Computed values

| Formula | Symmetry | Case | Functional | Remark | Result | expt. |
|---|---|---|---|---|---|---|
| Ni3Co2Fe | P4mm, No. 99 | (110)-oriented surface, 6.9 Å film | MACE-MPA-0 (machine-learned potential) | - | specific surface energy 2.49 J m⁻² | - |
| Mg2GeSiO6 | R3, No. 146 | Mg_Ge (q = 0), 40-atom cell | PBE | - | calculated largest eigenvalue gap in the neighborhood of the Fermi level 4.345 eV; calculated highest occupied to lowest unoccupied eigenvalue gap 0.000 eV | - |
| BSbO4 | I41/amd, No. 141 | (110)-oriented surface, 4.4 Å film | r2SCAN | - | specific surface energy 1.33 J m⁻² | - |
| B-Ta2O5 | - | (001)-oriented surface, 5.4 Å film | SCAN | - | ionisation energy 7.84 eV | - |
| RhTe2 | Pa-3 | P substituting for Te, 1 in 16 | PBEsol | - | substitution energy 0.05 eV | - |
| Sc2YN3 | I4/mmm, No. 139 | (110)-oriented surface, 6.9 Å film | HSE06 | - | ionisation energy 3.66 eV | - |
| C16 NiZr2 | - | (101)-oriented surface, 8.2 Å film | r2SCAN | - | density of states N(E) averaged over approximately EF ± 0.2 eV 1.146 states/eV per atom | - |
| CrLuO3 | Pnma, No. 62 | - | PBEsol | not the ground state | volume per atom 10.5 A^3/atom | - |
| Mn2P2As3Cl3 | P31m, No. 157 | sheet, 1 layer | PBEsol | - | density of states N(E) averaged over approximately EF ± 0.2 eV 0.278 states/eV per atom; spin polarization near EF 99.99 %; maximum site-projected spin moment 3.695 μB | - |
| CoAuSi2 | Pmn21 | (100) surface, 5.3 Å film | PBE | - | work function 4.62 eV | - |
| WSeS | C2/m, No. 12 | Br_S (site 1 of 2), 1 in 8 | PBE+D3(BJ) | - | substitution energy 1.99 eV | - |
| Fe4AsP | P4mm, No. 99 | Zn_As, 12.5% Zn | r2SCAN | not the ground state | density of states N(E) averaged over approximately EF ± 0.4 eV 0.859 states/eV per atom; spin polarization near EF -34.11 %; total spin moment ms of the cell 72.31 μB; maximum site-projected spin moment 2.748 μB | - |
| ScAlO3 | R-3c | - | RPBE | - | volume per atom 9.9 A^3/atom | ScAlO3 (Pnma): volume = 9.30 Å³/atom (293 K, diffraction) |
| TiO2 | P6222, No. 180 | - | HSE03 | - | calculated E_gap 4.75 eV | TiO2 (I41/amd): band gap = 3.4 eV |
| Sn3SeTe2 | P-3m1, No. 164 | (10-10)-oriented surface, 15.1 Å film | HSE06@PBE | - | calculated direct gap Eg,dir 0.273 eV | - |
| O3-type NaCrS2 | R-3m | - | SevenNet-l3i5 (machine-learned potential) | - | volume per atom 18.1 A^3/atom | volume = 17.67 Å³/atom (4 K, diffraction) |